HSE06 gives LiHfIrSn (F4̄3m, No. 216) a calculated band gap Eg of 2.4 eV.
r2SCAN predicts that S (C2/c, No. 15) (sheared by +4.5% between the [010] and [001] axes) has a conduction-band effective mass of 0.55 m0.
PBEsol gives MgP2O6 (P-31m) a bulk modulus K of 178 GPa.
MACE-MPA-0 (machine-learned potential) gives CaMgSn2O6 (Pmn21) (remark: without LO-TO splitting) a maximum zone-center phonon frequency (no LO-TO splitting) of 702 cm-1.
LDA predicts that Sc₂Co₃In (P6₃/mmc, No. 194) (remark: doubtful: it includes the strain energy of another functional's geometry) has a formation energy of -0.2 eV per atom.
HSE06 gives AgCo₂GaTe₄ (I4̄2m, No. 121) (remark: not the ground state; doubtful) a calculated band gap Eg of 0.0 eV.
HSE06 gives Tl2PdHg2Cl8 (C2/m) a calculated lowest direct band-gap energy E_dir of 3.122 eV.
PBEsol predicts that K₃RbPbP₂ (R3m, No. 160) has a density of states within about 0.2 eV of the Fermi energy of 1.019 states/eV per atom.
LDA predicts that huanzalaite (MgWO₄) ((001) biaxial strain, ε = +1%) has a conduction-band effective mass of 2.00 m0.
r2SCAN gives Zn4Sn3SiP8 (C2) (-1.2% biaxial strain in the (001) plane) a directionally averaged hole effective mass (harmonic mean) of 0.254 m0, a strain energy of 3.397 meV/atom and an average in-plane stress (tensile positive) of -2.054 GPa.
LDA gives VCu₃ (Fm3̄m, No. 225) a density of states within about 0.2 eV of the Fermi energy of 0.518 states/eV per atom and an average electron speed at the Fermi level of 2.891 10⁵ m/s.
HSE06 gives CrWN2 (Cm) (-2.25% biaxial strain in the (001) plane, other dimensions held) a largest atomic spin magnetic moment of 3.003 Bohr magnetons.
optB88-vdW predicts that ordered Cs₀.₅K₀.₅InO (Cm, No. 8) has a formation energy of -1.4 eV per atom.
HSE06+BSE gives Hf₂ZrSiO₈ (P4̄2m, No. 111) a ground-state direct-exciton binding energy of 0.870 eV, a R(589 nm) of 12.74 % and a refractive index at 589 nm of 2.110.
HLE17 gives PdGeS2Se (C2/m) a conduction-band effective mass of 0.52 m0.
PET-OMAD-S (machine-learned potential) gives cubic perovskite CsPbCl₃ (ε_[110] = +3%, uniaxial) a mean atomic volume of 36 Å3/atom. As measured, unstrained CsPbCl3 (Pm-3m) has a volume of 35.22 Å³/atom (diffraction).
rVV10 gives Fe₆Co (R3̄m, No. 166) (pressure: 1.5 GPa) a density of states within about 0.2 eV of the Fermi energy of 0.863 states/eV per atom, a spin polarization around the Fermi energy of 37.09 %, a largest atomic spin magnetic moment of 2.519 Bohr magnetons, a magnetocrystalline anisotropy energy (MAE, easy axis positive) of 0.003 meV/atom, a magnetocrystalline anisotropy energy density (positive for an easy axis) of 0.040 MJ/m³ and an orbital moment of the most magnetic element of 0.049 Bohr magnetons.
PBEsol+DMFT predicts that FePtAgCu (I4̄m2, No. 119) has a calculated band gap Eg of 0.0 eV.
DD-RSH-CAM predicts that Al₄CO₄ (Cmc2₁, No. 36) (sheared by +6.75% between the [010] and [100] axes) has an E_onset (α = 10 μm⁻¹) of 7.271 eV, a R(589 nm) of 6.508 %, a refractive index at 589 nm of 1.685, an extinction coefficient at 589 nm of 0.000, a refractive index at 193 nm of 1.955 and an extinction coefficient at 193 nm of 0.002. Experimentally, unstrained Al4CO4 (orthorhombic) has a refractive index of 2.01 (at 589 nm, greatest principal value).
r2SCAN+rVV10 gives Sr2AlNbO6 (Fm-3m) (+1.5% biaxial strain in the (111) plane) a calculated lowest direct band-gap energy E_dir of 3.359 eV.
r2SCAN gives Hf₂Ti₂C₃O (R3̄m, No. 166) (pressure: 15 GPa) a lattice parameter a of 3.120 angstrom, a length of lattice vector c of 30.37 angstrom, a calculated density of 9.822 g/cm³, an average nearest-neighbor distance ⟨dNN⟩ of 2.157 angstrom and a mean bond length between the Ti site and its 6 nearest neighbours of 2.149 angstrom.
PBEsol gives CoPtFe₆ (P6̄m2, No. 187) (remark: not the ground state) a lowest zone-center optical phonon frequency (negative if imaginary) of -76.57 cm-1.
r2SCAN predicts that AuScO2 (R-3m) has a formation energy of -2.4 eV per atom.
SevenNet-l3i5 (machine-learned potential) predicts that LiAlZr₂O₆ (Pmm2, No. 25) has a lowest zone-center optical phonon frequency (negative if imaginary) of -280.9 cm-1.